orthorhombic Ca8Pd5AuZn2 (Fmm2), ordered Fmm2 structure with 17% unlike-atom pairs
functional: SevenNet-l3i5 (machine-learned potential)
E_f: -0.6 eV/atom

trigonal Ca3Mg2Cu2As4 (P-3m1)
functional: vdW-DF-C09
volume: 21 Å^3/atom

Au2Mn (I4/mmm)
functional: PBEsol
volume: 16 Å^3/atom

monoclinic Pt2SnGeSe2 (P21)
functional: PBEsol
theoretical direct gap Eg,dir: 0.662 eV

Ni5PdAl2 (I4/mmm)
functional: SCAN+rVV10
remark: doubtful: it includes the strain energy of another functional's geometry
E_f: -0.5 eV/atom

tetragonal SrSnO3
functional: rMS-RPBEl
median energy of optical transitions: 9.106 eV

reidite (ZrSiO4), -0.75% (110) biaxial strain
functional: CHGNet 0.3.0 (machine-learned potential)
volume: 10 Å^3/atom
experiment: unstrained ZrSiO4 (I41/a): volume = 10.09 Å³/atom (diffraction)

monoclinic CdBH5 (C2/c), -1.5% (001) biaxial strain
functional: PBEsol
volume: 9 Å^3/atom

KMnBiCl6 (P312), spins alternating (0001) planes
functional: BEEF-vdW
theoretical energy gap: 2.8 eV

tetragonal Zn2SiSe4 (I-42d)
functional: LDA
remark: doubtful: it includes the strain energy of another functional's geometry
E_f: -0.4 eV/atom

tetragonal V5RuGe2 (P-4m2)
functional: r2SCAN+SOC
electronic DOS in a window of about ±0.2 eV centered on the Fermi energy: 0.516 states/eV per atom

cubic Cs2SbF6 (Fm-3m)
functional: PBEsol
bulk modulus K: 14 GPa

In2TeO6 (Cmce)
functional: MACE-MPA-0+D3(BJ) (machine-learned potential)
volume: 12 Å^3/atom

CaInSn4 (Immm)
functional: PBEsol
electronic DOS in a window of about ±0.2 eV centered on the Fermi energy: 0.477 states/eV per atom

V4TiC5 (R-3m), +2% biaxial strain in the (0001) plane
functional: PBEsol
volume: 9 Å^3/atom

CeNiSi (P63/mmc), on the lattice of CeNiGe
functional: HSE06
theoretical energy gap: 0.5 eV